We ran PET-OMat-S (machine-learned potential) on trigonal ordered Mg0.5Zn0.5S0.5Se0.5 (P3m1, #156) and found that its volume per atom is 23.4 Å³/atom. We ran GGA-PBEsol on trigonal Ti3Nb3Al2C4 (P3m1, #156) (+1% biaxial strain in the (0001) plane) and found that its volume per atom is 12.9 Å³/atom. We ran GGA-PBE on hexagonal WNb2CN2 (P-6m2, #187) (remark: doubtful: it includes the strain energy of another functional's geometry) and found that its formation energy per atom is -0.62 eV per atom. Measurements on PbSe (Fm-3m) find a band gap of 0.26 eV (295 K, optical absorption edge). When B1 lead selenide is calculated with GW (G₀W₀@PBE), the computed bandgap energy is 0.71 eV.